Computed values

cubic NiP2 (space group Pa-3), (001) surface, 8.1 Å film
functional: WC
calculated band gap: 0.00 eV
observed: bulk NiP2 (C2/c): optical gap 0.73 eV (298 K)

Ni2LaSi2, (100) slab, about 8 Å thick (on the ordered crystal's own axes), with Y for the outermost La
functional: RPBE
calculated band gap: 0.00 eV

cubic disodium sulfide
functional: PBE
calculated band gap: 2.34 eV

3R-gallium(II) selenide
functional: GLLB-SC
calculated band gap: 1.75 eV
observed: band gap 2.0 eV

trigonal TiHf2C3(10-10) surface (space group #164), 11.2 Å film
functional: PBE
calculated band gap: 0.00 eV

orthorhombic MgLi2(100) surface (space group #63), 9.8 Å film
functional: r²SCAN
calculated band gap: 0.00 eV

monoclinic Sb4Se3Te3 (space group #10), two-dimensional crystal, 2 layers
functional: r²SCAN+rVV10
calculated band gap: 0.33 eV
observed: bulk Sb2Se1.5Te1.5 (alloy): optical gap 0.09 eV (optical properties)

SnGeSb4Te8 (space group Cm), sheet, 1 layer
functional: PBEsol
calculated band gap: 0.15 eV

AlCu (space group P4/mmm), (110) surface, 9.8 Å film
functional: PBEsol
calculated band gap: 0.00 eV
observed: bulk AlCu (body-centered orthorhombic): band gap 0 eV (metallic, no gap)

zircon-type thorium orthosilicate(110) surface, 5.0 Å film
functional: PBEsol
calculated band gap: 3.88 eV

Ge2CO2 (space group I-4m2), sheet, 5 layers
functional: PBE+D2
calculated band gap: 1.52 eV

cubic gallium(III) phosphide(110) surface, 5.8 Å film
functional: LAK
calculated band gap: 0.94 eV
observed: bulk GaP (zincblende, F-43m): band gap 2.3 eV (300 K)

monoclinic In2AuAgN2I2 (space group #5)
functional: HSE06
calculated band gap: 0.69 eV

3R-molybdenum(IV) sulfide (space group #160), two-dimensional crystal, 2 layers
functional: LDA
calculated band gap: 1.14 eV

rhombohedral Al4AgCo (space group #166)
functional: PBE
calculated band gap: 0.00 eV

rhombohedral NaTaO3 (sodium tantalum oxide) (space group #161)
functional: PBE
calculated band gap: 2.75 eV
observed: NaTaO3 (orthorhombic perovskite, Pnma): band gap 4.0 eV

1T-SnSe2 (space group P-3m1)
functional: HSE03
calculated band gap: 0.79 eV
observed: band gap 1.0 eV (1T layered hexagonal (trigonal), optical absorption)

orthorhombic AlGa2P3(100) surface (space group #44), 11.7 Å film
functional: LDA
calculated band gap: 1.15 eV

monoclinic Bi2Br3I3 (space group #8), two-dimensional crystal, 2 layers
functional: r²SCAN+rVV10
calculated band gap: 2.79 eV

mixed-valence perovskite AuCsBr3
functional: HSE06@PBE
calculated band gap: 1.16 eV
observed: band gap 1.6 eV (optical measurement)

RhIrO4 (space group Cmmm), (010) surface, 12.9 Å film
functional: PBE
calculated band gap: 0.00 eV

nadorite (PbSbO2Cl)
functional: HSE06
calculated band gap: 2.86 eV

anti-Ruddlesden–Popper Ca4As2O(100) surface, 9.0 Å film
functional: HSE06
calculated band gap: 1.13 eV

α-gallium(III) nitride
functional: LDA
calculated band gap: 1.95 eV
observed: band gap 3.44 eV (2H, direct)

trigonal Hg2SeTe (space group #156)
functional: SCAN
calculated band gap: 0.00 eV

tetragonal Ge (germanium) (space group #139)
functional: r²SCAN
calculated band gap: 0.00 eV

orthorhombic MoNbS4 (space group #59)
functional: LDA
calculated band gap: 0.00 eV

orthorhombic BiTlCl4 (space group #65)
functional: AM05
calculated band gap: 1.59 eV

MoPAs (space group Cmc21), (010) surface, 17.3 Å film
functional: PBE
calculated band gap: 0.00 eV

trigonal ZrHf3S8 (space group #164), two-dimensional crystal, 1 layer
functional: PBE0@PBE
calculated band gap: 2.78 eV

rhombohedral CdMgS2 (space group #166)
functional: HSE06@PBE
calculated band gap: 2.38 eV

Y2AlSi2 (space group Immm), (100) surface, 6.1 Å film
functional: PBEsol
calculated band gap: 0.00 eV